Computed values

At the SevenNet-0 (machine-learned potential) level, Mg3CuO4 (space group P2/m) shows a softest optical mode frequency at q = 0 (negative if unstable) of -191.2 cm⁻¹.
At the PBE+U level, Eu12Pd6Ge (space group Im-3) shows a magnetic moment of 4.64 μB/atom.
Experiment gives unstrained NaSb (monoclinic, P21/c) a density of 4.03 g/cm³ (calculated from crystal structure). According to PBEsol, NaSb (space group P4/mmm) (-1% biaxial strain in the (001) plane) has a lattice parameter along the a axis of 3.205 Å, a c of 4.825 Å, a mass per unit volume of 4.849 g cm⁻³, a mean NN distance of 3.205 Å, a shortest Sb–neighbor distance in the first coordination shell of 3.205 Å and a longest Sb–neighbour distance in the first coordination sphere of 3.310 Å.
At the PET-MAD-S 1.6+D3(BJ) (machine-learned potential) level, Ti4AlN3 (space group P63/mmc) (+1.5% uniaxial strain along [0001]) shows an energy relative to the unstrained structure of 2.356 meV atom⁻¹ and a σ (uniaxial, tension positive) of 4.576 GPa.
At the WC level, ScRuGe (space group P-62m) shows a density of states within about 0.2 eV of the Fermi energy of 0.297 states/eV per atom.
At the PBEsol level, ScAl3O6 (space group R3) (-1.5% biaxial strain in the (0001) plane, other dimensions held) shows a hole conductivity effective mass (directional harmonic mean) of 2.829 m_0, an energy relative to the unstrained structure of 8.319 meV atom⁻¹ and a half-trace of the in-plane stress tensor (compression negative) of -9.362 GPa.
According to PBE, ordered AlAs0.5Sb0.5 (space group R3m) (+6.75% shear strain between [1-100] and [0001]) has a calculated energy band gap of 0.31 eV.
At the LDA level, BiSc2InN4 (space group P4/mmm) (+2% biaxial strain in the (001) plane, other dimensions held) shows a density of states within about 0.2 eV of the Fermi energy of 0.117 states/eV per atom.
In the lab, Fe (Im-3m) shows a longitudinal speed of sound of 5.95 km/s (polycrystal, 295 K), a transverse speed of sound of 3.24 km/s (polycrystal, 295 K) and a Debye temperature of 477 K (compiled low-temperature limit). In the lab, Fe (α, Im-3m) shows a Poisson's ratio of 0.29 (298 K). At the PBEsol level, Fe (space group Fm-3m) (remark: doubtful) shows a VRH Poisson's ratio of 0.246, a longitudinal sound speed in the polycrystalline material of 7.832 km s⁻¹, a polycrystalline shear wave velocity of 4.544 km s⁻¹ and a Debye temperature from elastic constants of 699.5 K.
At the PBEsol level, ordered CuGaS1.5Se0.5 (space group C2) (C2 order with 42% unlike pairs) shows an atomic volume of 19.0 Å^3/atom.
At the PBEsol level, ordered AlP0.8As0.2 (space group I-4) (-3% biaxial strain in the (001) plane) shows an atomic volume of 20.3 Å^3/atom.
Experiment gives HgTe (zinc blende, F-43m) a highest zone-centre phonon of 116 cm⁻¹ (film, 1.5 K, resonant Raman scattering). According to r²SCAN, HgTe (space group F-43m) (remark: without LO-TO splitting) has a highest Γ-point phonon frequency of 101 cm⁻¹.
At the PBE level, CaMnN2 (space group P63/mmc) (+1% biaxial strain in the (11-20) plane) (remark: doubtful) shows a density of states within about 0.2 eV of the Fermi energy of 0.110 states/eV per atom and a spin polarization near E_F of 29.24 %.
At the PBE level, Ag2I3 (space group R-3c) shows an atomic volume of 33.9 Å^3/atom.
At the PW91 level, InAlN2 (space group P3m1) shows an electron effective mass m* of 0.12 m_0.
According to EAM (force field), Fe5Co4Pt (space group P4/mmm) (remark: doubtful: it relaxed to a cell whose proportions differ from the given one's by over 8%) has a G_VRH of 73.66 GPa, a Hill Young's modulus E_H of 197.2 GPa, a single-crystal elastic constant C11 of 250.1 GPa, a single-crystal elastic constant C12 of 188.0 GPa, a single-crystal elastic constant C13 of 180.9 GPa and a single-crystal elastic constant C33 of 236.7 GPa.
According to PBE0@PBE, ordered W0.5Mo0.5Te2 (space group P-6m2) (-0.75% biaxial strain in the (0001) plane) has a calculated min. direct gap of 2.098 eV.
At the PBE level, ordered SnS0.5Te0.5 (space group Pm) (+1.5% biaxial strain in the (010) plane) shows an energy relative to the unstrained structure of 1.773 meV atom⁻¹ and a half-trace of the in-plane stress tensor (compression negative) of 0.524 GPa.
As measured, ZrTiO4 (orthorhombic, Pbcn) has a density of 5.15 g/cm³ (theoretical density from unit cell). According to PBEsol, ZrTiO4 (space group Cmmm) has a lattice parameter along the a axis of 6.632 Å, a lattice constant b of 6.699 Å, a c of 3.103 Å, a mass per unit volume of 4.892 g cm⁻³, a mean NN distance of 1.983 Å and a shortest Zr–neighbor distance in the first coordination shell of 2.067 Å.
At the PBEsol level, PbSn4S5 (space group I4/mmm) shows an E_form of -0.47 eV atom⁻¹.
Experimentally, CsBr (cubic, Pm-3m) has a formation enthalpy of -392 kJ/mol, or -2.03 eV/atom. According to PET-OMat-S+D3(BJ) (machine-learned potential), rock-salt CsBr (space group Fm-3m) has an E_form of -2.03 eV atom⁻¹.
At the r²SCAN level, IrPtGe2 (space group Pmn21) (-0.8% biaxial strain in the (001) plane) shows a density of states within about 0.2 eV of the Fermi energy of 0.136 states/eV per atom, an energy relative to the unstrained structure of 2.080 meV atom⁻¹ and a half-trace of the in-plane stress tensor (compression negative) of -2.604 GPa.
According to PBE, ordered CuAl0.5Ga0.5O2 (space group P-3m1) has an atomic volume of 10.8 Å^3/atom.
At the PBEsol level, Ag4Cu3Al3 (space group Amm2) (at 10 GPa) shows a density of states within about 0.2 eV of the Fermi energy of 0.249 states/eV per atom.